- orthorhombic Mo₅RuCuAl in Pmm2, No. 25: PBEsol cell volume per atom 14.4 Å3/atom
- tetragonal La₂BiO₂ in I4/mmm, No. 139: SevenNet-l3i5 (machine-learned potential) cell volume per atom 23.9 Å3/atom
- rhombohedral ordered AlP₀.₂Sb₀.₈ in R3m, No. 160: PBEsol incompressibility 58 GPa
- rhombohedral CaMn₃O₆ in R3, No. 146: PBEsol magnetization M 0.10 μB per atom
- monoclinic ZrTiAu₂Al₂ in C2/m, No. 12: optB88-vdW DOS near E_F (about ±0.4 eV) 0.817 states/eV per atom
- monoclinic LiCu₂VSe₃S in Cm, No. 8: DD-r2SCANH theoretical VBM–CBM gap 2.17 eV
- Ta4CoSi in I422, +0.8% uniaxial strain along [110]: HSE06 cell volume per atom 15.7 Å3/atom
- FeCoB in Ima2: SCAN (remark: doubtful: it includes the strain energy of another functional's geometry) enthalpy of formation -0.28 eV per atom
- β-Sn, +1% uniaxial strain along [001]: SCAN cell volume per atom 27.6 Å3/atom [measured: unstrained Sn (I41/amd): volume = 27.05 Å³/atom (diffraction)]
- cubic VPt in Pm3̄m, No. 221: LDA magnetization M 0.77 μB per atom
- tetragonal LiCd₂GaTe₄ in I4̄2m, No. 121, at 1.5 GPa: PBEsol static k value 10.6
- CdZn4STe4 in I-4: PBEsol incompressibility 52 GPa
- orthorhombic Rb₂LiBi in Cmcm, No. 63, -2% biaxial strain in the (001) plane: r2SCAN+SOC cell volume per atom 40.6 Å3/atom
- MgGeN2 in R-3m, +3% biaxial strain in the (10-10) plane: HSE06 theoretical VBM–CBM gap 3.24 eV [measured: MgGeN2 (Pna21): band gap = 4.28 eV (film, optical transmittance)]
- trigonal CuYSe₂ in P3m1, No. 156: PBEsol (remark: without LO-TO splitting) highest optical phonon frequency at Γ 251 cm⁻¹
- triclinic Cs₂Ge₂TeSeS₄ in P1, No. 1: DD-RSH-CAM theoretical VBM–CBM gap 3.41 eV
- tetragonal PbTe₂ in I4/mcm, No. 140, +2.25% shear strain between [110] and [001]: LDA (remark: without LO-TO splitting) highest optical phonon frequency at Γ 165 cm⁻¹
- Cu5In in C2/m, +1.5% biaxial strain in the (001) plane: r2SCAN cell volume per atom 13.3 Å3/atom
- cubic LiCuTe in F4̄3m, No. 216: PET-OMat-S (machine-learned potential) (remark: without LO-TO splitting) highest optical phonon frequency at Γ 295 cm⁻¹
- BaAl2H2 in P-3m1, on the lattice of BaGa2H2: PBEsol (remark: doubtful) free-carrier plasma energy averaged over all directions 2.024 eV, ab-plane unscreened plasma frequency 2.130 eV, c-axis unscreened plasma energy 1.794 eV, direction-averaged resistivity scaling figure of merit (ρ_0λ) 74.25 10⁻¹⁶ Ω m², ρλ figure of merit for basal-plane transport 67.16 10⁻¹⁶ Ω m², ρ × λ parallel to the c axis 94.14 10⁻¹⁶ Ω m²
- orthorhombic RuCu₂ in Immm, No. 71: MS1 enthalpy of formation 0.33 eV per atom
- monoclinic TiVMoTe₆ in Cm, No. 8: optB86b-vdW DOS near E_F (about ±0.4 eV) 0.610 states/eV per atom
- triclinic ordered P₂Se₀.₅S₀.₅ in P1̄, No. 2: rVV10 (remark: doubtful: the gap is so narrow that the bands may be inverted) effective mass of electrons 0.35 m0
- SrNiAuCd in R3m, +3% biaxial strain in the (11-20) plane: PBEsol+DMFT largest lasting magnetic moment of any d shell in the paramagnetic regime 0.112 μ_B, max. instantaneous d moment 0.897 μ_B, QP mass enhancement 1.279